Computed values

According to r2SCAN, ScNi4Cu [F-43m] has a volume of 12 Å³/atom.
At the r2SCAN level, cubic Ga3In2La3O12 [No. 230] shows a volume of 14 Å³/atom.
In the lab, NiSi (Pnma) shows a volume of 12.15 Å³/atom (diffraction). At the r2SCAN level, MnP-type NiSi [No. 62] shows a volume of 12 Å³/atom.
At the LDA level, ZrNi4As2 [P42/mnm] shows a volume of 13 Å³/atom.